Computed values

With GW (G₀W₀@PBE), we obtain for Mg2AsI [R3m] a calculated lowest direct bandgap of 1.728 eV.
With HSE06@PBE, we obtain for NaLaHf2O6 [I-42m] a calculated lowest direct bandgap of 6.188 eV.
With GW (G₀W₀@PBE), we obtain for zinc-blende aluminum arsenide (+4.5% shear strain between [110] and [001]) a calculated lowest direct bandgap of 2.444 eV. In experiments on unstrained AlAs (F-43m), the smallest direct gap is 3.1 eV (0 K, at zone centre).
Calculations on cubic BaSnO3 [Pm-3m] (+1% uniaxial strain along [001]) with HSE06@PBE yield a calculated lowest direct bandgap of 2.869 eV. In the lab, unstrained BaSnO3 (cubic perovskite, Pm-3m) shows a smallest direct gap of 3.1 eV (single crystal, optical transmission).
With RPBE, we obtain for SrCaTiO4 (strontium calcium titanium oxide) [I4mm] (-2% biaxial strain in the (001) plane) a calculated lowest direct bandgap of 2.209 eV.
Calculations on Cs3MgBr5 [I4/mcm] with HSE06 yield a calculated lowest direct bandgap of 5.114 eV.
With HSE06@PBE, we obtain for a two-dimensional (2D) nanosheet of SnSe (tin selenide) a calculated lowest direct bandgap of 1.115 eV.
Calculations on ordered Sn0.5Ge0.25Si0.25O2 [P2/m] (+2.25% biaxial strain in the (001) plane) with HSE06@PBE yield a calculated lowest direct bandgap of 2.620 eV.